DFT results

DFT-PBEsol gives BaLa$_2$MgO$_5$ [I4/mcm, No. 140] (compare: mixture) a volume calculated with the PBEsol functional of 15.08 Å3/atom and a PBEsol formation enthalpy ΔH$_f$ at 0 K of -3.092 eV atom⁻¹.
DFT-PBEsol gives BaNiSn3 [I4mm] (compare: mixture) a volume calculated with the PBEsol functional of 24.80 Å3/atom and a PBEsol formation enthalpy ΔH$_f$ at 0 K of -0.534 eV atom⁻¹.
DFT-PBEsol gives spinel MgO$_4$Rh$_2$ [Fd-3m, No. 227] (compare: mixture) a volume calculated with the PBEsol functional of 11.07 Å3/atom and a PBEsol formation enthalpy ΔH$_f$ at 0 K of -1.310 eV atom⁻¹. As measured, MgO4Rh2 (Fd-3m) has a volume of 11.08 Å³/atom (diffraction).
DFT-PBEsol gives TaWSi4 [P6222] (compare: mixture) a volume calculated with the PBEsol functional of 13.78 Å3/atom and a PBEsol formation enthalpy ΔH$_f$ at 0 K of -0.481 eV atom⁻¹.
DFT-PBEsol gives Dy5Pd2Bi [I4/mcm] (compare: mixture) (remark: 4f levels left out) a volume calculated with the PBEsol functional of 25.03 Å3/atom and a PBEsol formation enthalpy ΔH$_f$ at 0 K of -0.715 eV atom⁻¹.
DFT-PBEsol predicts that BeInF3 [Pnma] (compare: mixture) has a volume calculated with the PBEsol functional of 15.16 Å3/atom and a PBEsol formation enthalpy ΔH$_f$ at 0 K of -2.592 eV atom⁻¹.
DFT-PBEsol predicts that Gd$_2$Pt [Pnma, No. 62] (compare: elements) has a volume calculated with the PBEsol functional of 24.62 Å3/atom, a PBEsol formation enthalpy ΔH$_f$ at 0 K of -0.859 eV atom⁻¹ and a highest PBEsol on-site magnetic moment of 6.99 μ_B. In the lab, Gd2Pt (Pnma) shows a volume of 25.52 Å³/atom (diffraction).
DFT-PBEsol predicts that AsCa$_2$Pd$_8$ [P4/mmm, No. 123] (compare: mixture) has a volume calculated with the PBEsol functional of 16.45 Å3/atom and a PBEsol formation enthalpy ΔH$_f$ at 0 K of -0.514 eV atom⁻¹.
DFT-PBEsol gives BaCu$_8$Sc [R3m, No. 160] (compare: mixture) a volume calculated with the PBEsol functional of 17.18 Å3/atom and a PBEsol formation enthalpy ΔH$_f$ at 0 K of 0.000 eV atom⁻¹.
DFT-PBEsol gives N$_5$Ta$_4$ [I4/m, No. 87] (compare: mixture) a volume calculated with the PBEsol functional of 11.01 Å3/atom and a PBEsol formation enthalpy ΔH$_f$ at 0 K of -1.261 eV atom⁻¹.
DFT-PBEsol predicts that Ba$_2$Pd$_2$Sn [C2/c, No. 15] (compare: structure) has a volume calculated with the PBEsol functional of 26.71 Å3/atom and a PBEsol formation enthalpy ΔH$_f$ at 0 K of -0.679 eV atom⁻¹.
DFT-PBEsol predicts that Cu$_2$GeScSi [P4/nmm, No. 129] (compare: mixture) has a volume calculated with the PBEsol functional of 14.77 Å3/atom and a PBEsol formation enthalpy ΔH$_f$ at 0 K of -0.493 eV atom⁻¹.
DFT-PBEsol gives BaNiP [Pnma, No. 62] (compare: structure) a volume calculated with the PBEsol functional of 21.99 Å3/atom and a PBEsol formation enthalpy ΔH$_f$ at 0 K of -0.887 eV atom⁻¹.
DFT-PBEsol gives BaAl4 [I4/mmm] (compare: mixture) a volume calculated with the PBEsol functional of 22.93 Å3/atom and a PBEsol formation enthalpy ΔH$_f$ at 0 K of -0.247 eV atom⁻¹. As measured, BaAl4 (I4/mmm) has a formation enthalpy of -0.243 eV/atom (298 K).
DFT-PBEsol gives SrCN2 [I4/mcm] (compare: structure) a volume calculated with the PBEsol functional of 13.61 Å3/atom and a PBEsol formation enthalpy ΔH$_f$ at 0 K of -0.850 eV atom⁻¹. When SrCN2 (R-3m) is measured, the volume is 17.12 Å³/atom (293 K, diffraction). When SrCN2 (phase not stated) is measured, the formation enthalpy is -72.5 kcal/mol (298 K).
DFT-PBEsol gives NbPS [Immm, No. 71] (compare: mixture) a volume calculated with the PBEsol functional of 15.78 Å3/atom and a PBEsol formation enthalpy ΔH$_f$ at 0 K of -0.949 eV atom⁻¹. In experiments on it, the volume is 16.08 Å³/atom (diffraction).
DFT-PBEsol predicts that Cu$_4$Si$_4$Y$_3$ [Immm, No. 71] (compare: mixture) has a volume calculated with the PBEsol functional of 16.31 Å3/atom and a PBEsol formation enthalpy ΔH$_f$ at 0 K of -0.705 eV atom⁻¹.
DFT-PBEsol gives PtTl [P6/mmm, No. 191] (compare: structure) a volume calculated with the PBEsol functional of 21.42 Å3/atom and a PBEsol formation enthalpy ΔH$_f$ at 0 K of -0.114 eV atom⁻¹.
DFT-PBEsol gives Co$_2$Ga$_8$La [Pbam, No. 55] (compare: mixture) a volume calculated with the PBEsol functional of 15.93 Å3/atom and a PBEsol formation enthalpy ΔH$_f$ at 0 K of -0.443 eV atom⁻¹.
DFT-PBEsol predicts that WMo7N12 [Cm] (compare: mixture) has a volume calculated with the PBEsol functional of 9.82 Å3/atom and a PBEsol formation enthalpy ΔH$_f$ at 0 K of -0.587 eV atom⁻¹.
DFT-PBEsol predicts that CClLu [C2/m, No. 12] (compare: mixture) has a volume calculated with the PBEsol functional of 19.11 Å3/atom and a PBEsol formation enthalpy ΔH$_f$ at 0 K of -1.248 eV atom⁻¹.